{"compound": "claudetite II (arsenic trioxide)", "space_group": "#14", "method": "r2SCAN+D4", "calculated least direct gap [eV]": 4.11, "experimental value": "band gap = 4.0 eV (monoclinic)"}
{"compound": "MnAlF5", "space_group": "#15", "method": "r2SCAN+U", "volume [Å³/atom]": 12.0, "experimental value": "MnAlF5 (Cmcm): volume = 12.03 Å³/atom (diffraction)"}
{"compound": "HfGeTe4", "space_group": "#36", "system": "anion: Te", "method": "r2SCAN+rVV10", "energy of hydrolysis to H2Te [eV per H₂O]": -0.72}
{"compound": "NaOH (sodium hydroxide)", "space_group": "#160", "method": "r2SCAN+D3", "calculated band gap [eV]": 4.45}
{"compound": "Ba2CrWO6", "space_group": "#225", "method": "r2SCAN meta-GGA", "magnetic moment [μB/atom]": 0.20}
{"compound": "Na4Cu3MnO10(O2)", "space_group": "#8", "method": "r2SCAN meta-GGA", "calculated band gap [eV]": 0.00}
{"compound": "KErO2", "space_group": "#166", "method": "HSE06 hybrid DFT", "remark": "4f levels left out", "calculated least direct gap [eV]": 5.84}
{"compound": "BaAlGe", "space_group": "#187", "method": "r2SCAN+rVV10", "calculated band gap [eV]": 0.00, "experimental value": "band gap = 0 eV (a metal, no gap)"}
{"compound": "Cu4TiS4", "space_group": "#215", "method": "r2SCAN meta-GGA", "electronic permittivity by r2SCAN": 9.01}
{"compound": "Na2Ag2F9", "space_group": "#8", "method": "r2SCAN meta-GGA", "formation energy [eV/atom]": -1.68}
{"compound": "CsTlH2", "space_group": "#63", "method": "r2SCAN meta-GGA", "magnetic moment [μB/atom]": 0.00}
{"compound": "LiTlCoS2", "space_group": "#74", "method": "r2SCAN meta-GGA", "largest atomic moment [μB]": 2.18, "magnetisation [T]": 0.00, "lead of parallel spins over the best other order [meV per magnetic atom]": -137}
{"compound": "Mg5B6O14", "space_group": "#2", "method": "PBE0", "magnetic moment [μB/atom]": 0.00}
{"compound": "KCoO2", "space_group": "#63", "method": "r2SCAN+rVV10", "largest atomic moment [μB]": 1.57, "magnetisation [T]": 0.00, "lead of parallel spins over the best other order [meV per magnetic atom]": -112}
{"compound": "Ca2Ge2ICl5", "space_group": "#166", "method": "r2SCAN+rVV10", "formation energy [eV/atom]": -1.83}
{"compound": "GeTa2O7", "space_group": "#22", "method": "DFT (PBE)", "formation energy [eV/atom]": -2.43}
{"compound": "Rb2Mg(CO3)2", "space_group": "R-3m", "method": "r2SCAN+rVV10", "shear modulus [GPa]": 25, "Young's modulus [GPa]": 66}
{"compound": "Nb2FeB2H", "space_group": "P4/mbm", "method": "r2SCAN meta-GGA", "volume [Å³/atom]": 9.7}
{"compound": "RbMn2CuSb2", "space_group": "#139", "method": "r2SCAN+rVV10", "largest atomic moment [μB]": 4.19, "magnetisation [T]": 0.00, "lead of parallel spins over the best other order [meV per magnetic atom]": -308}
{"compound": "KSiBO4", "space_group": "#8", "method": "HSE06 hybrid DFT", "calculated band gap [eV]": 6.91}
{"compound": "MgVO3", "space_group": "#12", "method": "r2SCAN+U", "remark": "the magnetic order is undecided", "magnetic moment [μB/atom]": 0.20}
{"compound": "Na2TiO3", "space_group": "#36", "method": "an optimally tuned hybrid", "calculated band gap [eV]": 7.12}
{"compound": "Fe3Mo(SO4)6", "space_group": "#146", "method": "r2SCAN meta-GGA", "formation energy [eV/atom]": -1.51}
{"compound": "LiTaWO6", "space_group": "#46", "method": "DFT (PBE)", "volume [Å³/atom]": 15.9}
{"compound": "CuNi3O4", "space_group": "C2/m", "method": "r2SCAN+U", "density [g/cm³]": 6.80, "energy above competing phases [meV/atom]": 53}
{"compound": "GeMo2Si3N8", "space_group": "#156", "method": "r2SCAN meta-GGA", "formation energy [eV/atom]": -0.90}
{"compound": "AlMoO4(IO3)", "space_group": "#143", "method": "HSE06 hybrid DFT", "calculated band gap [eV]": 5.21}
{"compound": "TlBi", "space_group": "#221", "method": "r2SCAN meta-GGA", "magnetic moment [μB/atom]": 0.00}
{"compound": "CsRbI2", "space_group": "#123", "method": "r2SCAN+rVV10", "magnetic moment [μB/atom]": 0.00}
{"compound": "Ni2Fe(CN)6", "space_group": "P-31m", "method": "r2SCAN+rVV10", "largest atomic moment [μB]": 1.60, "magnetisation [T]": 0.26, "lead of parallel spins over the best other order [meV per magnetic atom]": 1}
{"compound": "hexagonal silver nickelate", "space_group": "#194", "system": "transition: Curie", "method": "PBE linear response", "Curie-Weiss temperature by linear response [K]": 18}
{"compound": "ZrCu", "space_group": "#11", "method": "r2SCAN meta-GGA", "volume [Å³/atom]": 17.4}